{"compound": "LaGaOSe2", "space_group": "Pca21, no. 29", "method": "r2SCAN", "theoretical energy band gap [eV]": 2.07}
{"compound": "La2WN4", "space_group": "Fddd", "system": "electrons", "method": "HSE06 + SOC", "thermoelectric power at 300 K and a carrier density of 1e+18 cm⁻³ [μV K⁻¹]": -386, "thermoelectric power at 300 K and a carrier density of 1e+19 cm⁻³ [μV K⁻¹]": -197, "thermoelectric power at 300 K and a carrier density of 1e+20 cm⁻³ [μV K⁻¹]": -61}
{"compound": "BaTiN2", "space_group": "P4/nmm, no. 129", "system": "at a temperature of 300 K", "method": "r2SCAN", "phonon frequency at which cumulative κ_lat reaches 50% of the total [cm^-1]": 65, "phonon frequency at which cumulative κ_lat reaches 90% of the total [cm^-1]": 398}
{"compound": "Ca4TbO(BO3)3", "space_group": "Cm, no. 8", "system": "at a temperature of 300 K", "method": "r2SCAN", "phonon frequency at which cumulative κ_lat reaches 50% of the total [cm^-1]": 73, "phonon frequency at which cumulative κ_lat reaches 90% of the total [cm^-1]": 306}
{"compound": "Ag2GeS3", "space_group": "Imm2, no. 44", "method": "HSE06 + SOC", "S (undoped, 600 K) [μV K⁻¹]": -412, "S (undoped, 900 K) [μV K⁻¹]": -290}
{"compound": "C10H16Li4N2O10", "space_group": "P-1", "system": "holes", "method": "r²SCAN + SOC", "remark": "The holes are so heavy that they may hop rather than move in bands, which the calculation assumes", "thermoelectric power at 300 K and a carrier density of 1e+18 cm⁻³ [μV K⁻¹]": 749, "thermoelectric power at 300 K and a carrier density of 1e+19 cm⁻³ [μV K⁻¹]": 550, "thermoelectric power at 300 K and a carrier density of 1e+20 cm⁻³ [μV K⁻¹]": 351, "thermoelectric power at 300 K and a carrier density of 1e+21 cm⁻³ [μV K⁻¹]": 146}
{"compound": "Mg2Nb2O7", "space_group": "C2/m", "system": "electrons", "method": "HSE06 + SOC", "thermoelectric power at 900 K and a carrier density of 1e+18 cm⁻³ [μV K⁻¹]": -749, "thermoelectric power at 900 K and a carrier density of 1e+19 cm⁻³ [μV K⁻¹]": -550, "thermoelectric power at 900 K and a carrier density of 1e+20 cm⁻³ [μV K⁻¹]": -353, "thermoelectric power at 900 K and a carrier density of 1e+21 cm⁻³ [μV K⁻¹]": -166}
{"compound": "NbGa3", "space_group": "I4/mmm", "method": "r2SCAN", "electron-phonon coupling strength": 0.11, "percentage of the electron-phonon coupling constant λ from the three lowest branches [%]": 19, "superconducting transition temperature [K]": 0.00, "anisotropic superconducting transition temperature [K]": 0.00, "renormalized Sommerfeld coefficient γ0(1 + λep) [mJ/(K² mol of formula units)]": 1.7, "density of states at the Fermi level for both spins [per eV per atom]": 0.16}
{"compound": "K3Nb3Si2O13", "space_group": "P-62c", "method": "r2SCAN", "remark": "has imaginary modes", "ε_inf": 4.13, "real part of the refractive index": 2.03, "birefringence δ": 0.197, "sub-bandgap reflectance": 0.116, "electronic polarizability [Å³ per formula unit]": 34.4, "highest LO frequency of the IR-active modes [cm^-1]": 1151}
{"compound": "FePt3O8", "space_group": "P63mc, no. 186", "system": "at a temperature of 300 K", "method": "r2SCAN", "median heat-carrier speed in the most thermally conductive direction [km s⁻¹]": 2.4, "τ_median of heat carriers along the axis of largest κ [ps]": 33}
{"compound": "fluorite-type SrCl2", "space_group": "Fm-3m, no. 225", "method": "r²SCAN+rVV10", "E above hull [meV/atom]": 9, "crystal binding energy relative to isolated atoms [eV atom⁻¹]": 4.45, "volumetric mass density [g/cm³]": 3.14, "observed": "cohesive energy 295.9 kcal/mol, density 3.052 g/cm³ (cubic, 298 K)"}
{"compound": "ZnScInF6", "space_group": "P312", "method": "r2SCAN", "remark": "without LO-TO splitting", "ω_max(Γ) [cm^-1]": 485}
{"compound": "BaAu2SnSeS3", "space_group": "P1", "system": "holes", "method": "r²SCAN + SOC", "remark": "The undoped crystal's own electrons and holes change the coefficient by 10 μV/K or more up to 10¹⁸ per cm³ at 900 K, and the second set's often at heavier doping and lower temperature too. Those values hang on the gap, and on giving electrons and holes the same relaxation time. r2SCAN usually makes a gap too narrow. HSE06 gives these bands a gap of 1.42 eV", "thermoelectric power at 900 K and a carrier density of 1e+18 cm⁻³ [μV K⁻¹]": 560, "thermoelectric power at 900 K and a carrier density of 1e+19 cm⁻³ [μV K⁻¹]": 389, "thermoelectric power at 900 K and a carrier density of 1e+20 cm⁻³ [μV K⁻¹]": 199, "thermoelectric power at 900 K and a carrier density of 1e+21 cm⁻³ [μV K⁻¹]": 56}
{"compound": "NpCl3", "space_group": "P63/m", "method": "r²SCAN+rVV10", "net magnetization [Bohr magnetons per atom]": 0.00}
{"compound": "clinoenstatite-type MgGeO3", "method": "r2SCAN", "centre of the most intense infrared absorption band [cm^-1]": 752, "intensity of the strongest infrared line [km/mol]": 439, "infrared intensity sum [km/mol]": 2910, "highest LO frequency of the IR-active modes [cm^-1]": 900}
{"compound": "Ag2SiTe3", "space_group": "Cc, no. 9", "method": "r²SCAN+rVV10", "remark": "without LO-TO splitting", "ω_max(Γ) [cm^-1]": 373}
{"compound": "ScPdGe", "space_group": "P-62m", "method": "r2SCAN", "first moment of the normalized scandium partial phonon density of states [cm^-1]": 194, "first moment of the normalized palladium partial phonon density of states [cm^-1]": 117, "first moment of the normalized germanium partial phonon density of states [cm^-1]": 175}
{"compound": "Rb2Sn2O3", "space_group": "R-3m, no. 166", "method": "r2SCAN", "total (electronic + ionic) dielectric constant": 9.0}
{"compound": "Sb2OSeS", "space_group": "C2/m, no. 12", "method": "r²SCAN + SOC", "remark": "The undoped crystal's own electrons and holes change the coefficient by 10 μV/K or more up to 10¹⁸ per cm³ at 900 K, and the second set's often at heavier doping and lower temperature too. Those values hang on the gap, and on giving electrons and holes the same relaxation time. r2SCAN usually makes a gap too narrow. HSE06 gives these bands a gap of 1.57 eV", "S (undoped, 600 K) [μV K⁻¹]": -595, "S (undoped, 900 K) [μV K⁻¹]": -459}
{"compound": "GaAl(PO4)2", "space_group": "C2, no. 5", "method": "r2SCAN", "per-axis rms displacement of Ga atoms from equilibrium at 298 K [Å]": 0.099, "per-axis rms displacement of Al atoms from equilibrium at 298 K [Å]": 0.098, "per-axis rms displacement of P atoms from equilibrium at 298 K [Å]": 0.095, "per-axis rms displacement of O atoms from equilibrium at 298 K [Å]": 0.133}
{"compound": "RbCO2N4", "space_group": "C2/c, no. 15", "method": "HSE06", "ε_inf": 2.91, "real part of the refractive index": 1.71, "birefringence δ": 0.602, "sub-bandgap reflectance": 0.068, "electronic polarizability [Å³ per formula unit]": 10.6}
{"compound": "Mg2PdO4", "space_group": "Imma, no. 74", "system": "at a temperature of 300 K", "method": "r2SCAN", "κ_lat (a axis) [W/m-K]": 32, "κ_lat (b axis) [W/m-K]": 54, "c-axis phonon thermal conductivity kph [W/m-K]": 31}
{"compound": "Pd2Sn", "space_group": "Pnma", "method": "PBEsol + SOC", "plasma frequency along the a axis [eV]": 4.6, "plasma frequency along the b axis [eV]": 5.1, "plasma frequency ωp along c [eV]": 4.3}
{"compound": "RbCd(CO3)F", "space_group": "P-6c2, no. 188", "method": "r2SCAN", "per-axis rms displacement of Rb atoms from equilibrium at 0 K [Å]": 0.050, "per-axis rms displacement of Cd atoms from equilibrium at 0 K [Å]": 0.042, "per-axis rms displacement of C atoms from equilibrium at 0 K [Å]": 0.054, "per-axis rms displacement of O atoms from equilibrium at 0 K [Å]": 0.066, "per-axis rms displacement of F atoms from equilibrium at 0 K [Å]": 0.077}
{"compound": "La2ScVS6", "space_group": "P21/c, no. 14", "method": "r2SCAN", "per-axis rms displacement of La atoms from equilibrium at 298 K [Å]": 0.096, "per-axis rms displacement of Sc atoms from equilibrium at 298 K [Å]": 0.086, "per-axis rms displacement of V atoms from equilibrium at 298 K [Å]": 0.083, "per-axis rms displacement of S atoms from equilibrium at 298 K [Å]": 0.094}
{"compound": "CuScOTe", "space_group": "P4/nmm, no. 129", "method": "r2SCAN", "Fröhlich coupling constant α for electrons": 2.12, "electron-polaron binding energy Eb [meV]": 64, "polaron mass for electrons [m0]": 3.0, "valence-band Fröhlich constant": 1.15, "hole-polaron binding energy Eb [meV]": 36, "polaron-renormalized hole effective mass [m0]": 0.61}
{"compound": "LaTiGe3", "space_group": "P63/mmc, no. 194", "system": "electrons", "method": "HSE06 + SOC", "thermoelectric power at 300 K and a carrier density of 1e+18 cm⁻³ [μV K⁻¹]": -10, "thermoelectric power at 300 K and a carrier density of 1e+19 cm⁻³ [μV K⁻¹]": -10, "thermoelectric power at 300 K and a carrier density of 1e+20 cm⁻³ [μV K⁻¹]": -11, "thermoelectric power at 300 K and a carrier density of 1e+21 cm⁻³ [μV K⁻¹]": -10}
{"compound": "ScAu3", "space_group": "Pmmn, no. 59", "method": "PBEsol + SOC", "electron-phonon coupling strength": 0.28, "percentage of the electron-phonon coupling constant λ from the three lowest branches [%]": 27, "superconducting transition temperature [K]": 0.00, "anisotropic superconducting transition temperature [K]": 0.00, "renormalized Sommerfeld coefficient γ0(1 + λep) [mJ/(K² mol of formula units)]": 4.7, "density of states at the Fermi level for both spins [per eV per atom]": 0.39}
{"compound": "Bi6RuO12", "space_group": "P-1, no. 2", "method": "r2SCAN", "linear strain along a (%) per 1% increase in volume": 0.37, "relative change in lattice constant b (%) for a volume expansion of 1%": 0.40, "Δc/c0 in percent at a ΔV/V0 of 1%": 0.28}
{"compound": "EuAl2Se4", "space_group": "Cccm", "system": "at 600 K", "method": "r²SCAN+rVV10", "50% thermal conductivity accumulation frequency at 100 nm grain size [cm^-1]": 51, "90% thermal conductivity accumulation frequency at 100 nm grain size [cm^-1]": 187}
{"compound": "Li3AsO4", "space_group": "Pmn21, no. 31", "method": "r2SCAN", "n (E ∥ a)": 1.629, "nb": 1.623, "refractive index for light polarized along the c axis": 1.643}
{"compound": "clinopyroxene ZnSiO3", "method": "r2SCAN", "αV/3 at 300 K [ppm/K]": 12.3, "Grüneisen parameter γ at 300 K": 0.93, "thermal pressure coefficient at 300 K [MPa/K]": 2.3, "relative volume increase due to zero-point motion [% of volume]": 0.72, "average atomic volume at 300 K [Å^3/atom]": 11.26, "theoretical density at a temperature of 300 K [g/cm³]": 4.17, "observed": "volume 11.05 Å³/atom (diffraction); ZnSiO3 (ilmenite, R-3): density 5.253 g/cm³ (X-ray density, powder X-ray diffraction)"}